DFT results

At the r2SCAN level, FeRh₃Be₁₆Al₄ (P4̄3m) shows a volume of 9.3 Å³/atom.

At the r2SCAN level, Na₂ZnSn₄Ge (I4̄2d) shows a volume of 26.7 Å³/atom.

According to optB86b-vdW, K₂N (Fmmm) has a volume of 39.5 Å³/atom.

At the r2SCAN level, Mg₆AgZn₃ (P6₃mc) shows a volume of 19.3 Å³/atom.

According to r2SCAN, ReP3 (Pnma) has a volume of 15.5 Å³/atom.

At the r2SCAN+U+rVV10 level, FeOF (P2₁/m) shows a volume of 10.2 Å³/atom.

According to r2SCAN+rVV10, Be₄PoTe₃ (P4̄3m) has a volume of 23.1 Å³/atom.

At the r2SCAN level, La₆TeO₁₂ (R3̄) shows a volume of 16.2 Å³/atom.

At the PBEsol level, Pd₆SiSe₂ (P6̄2m) shows a volume of 15.2 Å³/atom.

At the r2SCAN level, GdLu3O6 (Ia-3) shows a volume of 14.3 Å³/atom.

At the r2SCANh level, TaON (Pca2₁) shows a volume of 10.3 Å³/atom. Experiment gives TaON (P21/c) a volume of 10.76 Å³/atom (diffraction).

According to r2SCAN, Pt₂TiO₆ (Pbcn) has a volume of 10.6 Å³/atom.

At the r2SCAN+rVV10 level, CsTi₃Te₃ (P6₃/m) shows a volume of 30.9 Å³/atom.

At the r2SCAN level, AlSiCN (R3m) shows a volume of 10.4 Å³/atom.

At the HSE06 level, PbZnO₂ (Cmcm) shows a volume of 16.8 Å³/atom.

At the r2SCAN+rVV10 level, ZrTiTe₆ (Pm) shows a volume of 28.4 Å³/atom.

According to optB86b-vdW, gamma-CuCl has a volume of 19.3 Å³/atom. Measurements on it find a volume of 19.90 Å³/atom (diffraction).

At the r2SCAN level, Ca₄CdSi₇ (P6̄m2) shows a volume of 21.3 Å³/atom.

According to PBEsol, Ti₃S₄ (P6₃/m) has a volume of 18.2 Å³/atom.

At the HSE06 level, IrB (F-43m) shows a volume of 12.7 Å³/atom.

According to r2SCAN+rVV10, Ac₃GeSe₂ (Immm) has a volume of 32.6 Å³/atom.

According to r2SCAN, La₄IrO₇ (C2/m) has a volume of 15.5 Å³/atom.

According to r2SCAN+rVV10, KBaCu₂Sb₂ (P4mm) has a volume of 27.0 Å³/atom.

According to r2SCAN+U, Cu₂Ta₂Nb₂O₁₁ (C2/c) has a volume of 12.3 Å³/atom.

According to r2SCAN, Zr₅Fe₂₄ (I4̄3m) has a volume of 13.6 Å³/atom.

According to r2SCAN, KCa₄(AsO₄)₃ (C2/c) has a volume of 14.5 Å³/atom.

According to r2SCAN, SrCa2LaIr (Cmcm) has a volume of 39.5 Å³/atom.

At the r2SCAN level, Cs₃Bi₂NbV₂O₁₂ (Cc) shows a volume of 18.6 Å³/atom.

According to r2SCAN, Sr4HgSi (Pmn21) has a volume of 35.9 Å³/atom.

At the r2SCAN level, DyTa₄Hg₅ (Cmmm) shows a volume of 20.6 Å³/atom.

According to r2SCAN+rVV10, Rb12Ag3O5 (P-3m1) has a volume of 26.6 Å³/atom.

According to r2SCAN+rVV10, ZrSeS₂ (P2₁/m) has a volume of 22.3 Å³/atom.